DFT (PBEsol) run on Pt3PdSi4 (Pm, monoclinic), (010)-plane biaxial strain: -2% finished: volume = 14.6 Å³ per atom
AM05 run on HfZrO4 (Pmmn, orthorhombic) finished: calculated band gap = 4.11 eV
DFT (PBE) run on cubic perovskite PbZrO3, optimization started from an orthorhombic Pmmm cell finished: energy relative to the P4mm structure = 38.23 meV/atom
DFT (PBEsol) run on CoNiGeSi (P2_1, monoclinic), ε_biax = +2% in the (001) plane, all other strains zero (remark: doubtful) finished: energy relative to the unstrained cell = 11.30 meV/atom
DFT (PBEsol) run on HfTa2C3 (Immm), +2.25% biaxial strain in the (001) plane finished: longest distance from Ta to its first shell of neighbours = 2.295 Å, strain normal to the (001) plane = -1.233 %
PET-OMat-S (machine-learned potential) run on MgZnSeTe (Pmm2), +1.5% biaxial strain in the (001) plane, other dimensions held finished: lowest optical phonon at the zone centre (negative if imaginary) = 59.89 cm⁻¹
PET-OMat-S (machine-learned potential) run on CoCu (P-6m2, hexagonal) finished: elastic constant C44 = 48.44 GPa, Poisson's ratio (Hill average) = 0.331, longitudinal speed of sound in a polycrystal = 5.362 km/s, transverse speed of sound in a polycrystal = 2.696 km/s, elastic Debye temperature = 400.6 K
DFT (PBEsol) run on sulvanite-type Cu3NbS4, uniaxial strain ε = +1% along [001] finished: lowest optical phonon at the zone centre (negative if imaginary) = 89.83 cm⁻¹
AM05 run on AlB2-type ZrB2, (0001)-plane biaxial strain: -2.4% finished: density of states within about 0.2 eV of the Fermi level = 0.095 states/eV per atom, energy relative to the unstrained cell = 21.47 meV/atom, mean in-plane stress, positive in tension = -14.82 GPa
PET-MAD-S 1.6 (machine-learned potential) run on SnGeO4 (Cmmm), +3% uniaxial strain along [001] finished: lowest optical phonon at the zone centre (negative if imaginary) = 147.4 cm⁻¹
TPSS run on Rb2AuAlF6 (Fm-3m, cubic) finished: volume = 16.3 Å³ per atom
DFT (PBEsol) run on SnCdS2 (P4/mmm, tetragonal) (remark: doubtful) finished: mean Fermi velocity = 7.133 10⁵ m/s
PBE+D3(BJ) run on InS (R3m, rhombohedral) finished: density = 4.657 g/cm³, mean distance to the nearest neighbour = 2.533 Å, lattice constant a = 3.880 Å, lattice constant c = 24.10 Å, mean distance from the S site to its 3 nearest neighbours = 2.533 Å [lab value: InS (Pnnm): density 5.18 g/cm³]
DFT (LDA) run on Ga2AsSb (Pmn2_1, orthorhombic) finished: energy of formation = -0.22 eV per atom
DFT (r2SCAN) run on TiSn4S8Se2 (P3m1, trigonal) (remark: doubtful) finished: mean electron mass = 0.54 electron masses
DFT (PBEsol) run on Al3N2As (P3m1) finished: volume = 13.7 Å³ per atom
DFT (PBEsol) run on WMo6 (R-3, rhombohedral), (0001)-plane biaxial strain: -1% finished: volume = 15.3 Å³ per atom
DFT (r2SCAN) run on Hf4P2Se3SCl2, sheet (remark: doubtful) finished: electron affinity = 5.02 eV
PET-OMat-S (machine-learned potential) run on anatase TiO2, +1.5% shear, axes [100] and [001] (remark: without LO-TO splitting) finished: top optical phonon = 607 cm⁻¹ [lab value: unstrained TiO2 (anatase, I41/amd): highest zone-centre phonon 639 cm⁻¹ (powder, Raman)]
DFT (LDA) run on SrMnSi2 (I4/mmm, tetragonal) finished: volume = 19.8 Å³ per atom
DFT (LDA) run on BiSbSTe2 (R3m, rhombohedral) finished: volume = 29.0 Å³ per atom
PBE+D3(BJ) run on 1T-HfS2 finished: calculated smallest direct gap = 1.801 eV
MACE-MPA-0+D3(BJ) (machine-learned potential) run on Cd2Zn3S3Se2 (R3m, rhombohedral) finished: energy of formation = -0.70 eV per atom
DFT (PBE) run on TaMo (Pm-3m, cubic), +3.6% shear, axes [001] and [110] (remark: without LO-TO splitting) finished: top optical phonon = 225 cm⁻¹